Task: estimate the CHGNet 0.3.0 (machine-learned potential) result for Pb2HfRuO6 (I4/m) (-1.2% biaxial strain in the (110) plane).
Answer: V/N 13 Å³ per atom

Q: What does PBEsol give for tetragonal GdFeInO4 (No. 107)?
A: The D(E) averaged from about 0.2 eV below to about 0.2 eV above E_F is 0.349 states/eV per atom, the electron spin polarization in an energy window around E_F is -70.25 % and the maximum site-projected spin moment is 6.760 μ_B.

Task: estimate the LDA result for HfZrNi2Sn2 (R3m) (-2% uniaxial strain along [0001]).
Answer: avg. transverse strain ε_T 0.561 %

Task: estimate the LAK result for cubic LaAlO3.
Answer: m_e* 0.56 m0

Task: estimate the PBE result for tetragonal LaInV2O8 (No. 119) (with the lattice vectors of LaYV2O8).
Answer: m_e* 1.38 m0

Task: estimate the PET-OMAD-S (machine-learned potential) result for rock-salt BaS (+2% strain applied along the [110] axis).
Answer: V/N 32 Å³ per atom
Experiment gives unstrained BaS (Fm-3m) a volume of 32.58 Å³/atom (diffraction).

Q: What does rev-vdW-DF2 give for Sr2TiSnO6 (I4/m) (+3% uniaxial strain along [001])?
A: The m_e* is 0.53 m0.

Q: What does MACE-MPA-0 (machine-learned potential) give for trigonal RuPdIrSi6 (No. 156)?
A: The second-order elastic constant C44 is 11.81 GPa.

Q: What does GFN1-xTB (tight binding) give for SnSi7C8 (P3m1) (-3% uniaxial strain along [0001], other dimensions held)?
A: The ΔE vs. the undeformed cell is 14.78 meV per atom and the uniaxial stress (tension positive) is -13.99 GPa.

Q: What does PBE give for rhombohedral Ge3Pb3C2 (No. 160)?
A: The D(E) averaged from about 0.2 eV below to about 0.2 eV above E_F is 0.258 states/eV per atom.

Task: estimate the PBEsol result for Si5Ge2Sn3 (R3m).
Answer: V/N 24 Å³ per atom

Task: estimate the HSE06 result for cubic IrSb3 (No. 204).
Answer: calculated minimum direct energy gap 0.697 eV

Q: What does PBE give for La2RuCuSb4 (P-4m2) (-0.5% biaxial strain in the (100) plane)?
A: The V/N is 25 Å³ per atom.

Q: What does vdW-DF-C09 give for orthorhombic Cs2PbSnIBr5 (No. 47) (remark: doubtful: it includes the strain energy of another functional's geometry)?
A: The ΔH_f is -1.6 eV atom⁻¹.

Task: estimate the HSE06@PBE result for monoclinic Hg4SnGeSe8 (No. 5) (under uniaxial strain of +3.6% in the [010] direction, other dimensions fixed).
Answer: calculated E_g 1.0 eV

Q: What does PBE give for Zr6GaAl5 (C2/m) (remark: doubtful: it includes the strain energy of another functional's geometry)?
A: The ΔH_f is -0.4 eV atom⁻¹.

Q: What does PBEsol give for monoclinic Pt2Ni2SiGe3 (No. 6)?
A: The minimum first-shell coordination distance d_min of Pt is 2.409 Å and the maximum first-shell bond length around platinum is 2.907 Å.

Q: What does WC give for hexagonal NbB2?
A: The V/N is 9 Å³ per atom.

Q: What does r2SCAN give for monoclinic Hf3SnO8 (No. 10)?
A: The ΔH_f is -3.4 eV atom⁻¹.

Task: estimate the PBE result for SnHfO4 (Cmmm).
Answer: isotropic shear modulus μ (Hill approximation) 94.35 GPa and Hill Young's modulus E_H 243.1 GPa

Q: What does PBE give for orthorhombic Ta2WMo3 (No. 38) (+4.5% shear deformation between [001] and [100])?
A: The calculated E_g is 0.0 eV.

Q: What does LDA+U give for rhombohedral HfVO4 (No. 166)?
A: The total magnetic moment per atom is 0.2 Bohr magnetons per atom.

Q: What does PBEsol give for SiGe (P3m1) (+2.4% biaxial strain in the (0001) plane)?
A: The V/N is 22 Å³ per atom.

Task: estimate the r2SCAN result for tetragonal Ti3VO8 (No. 115) (+3% strain applied along the [001] axis).
Answer: calculated E_g 0.0 eV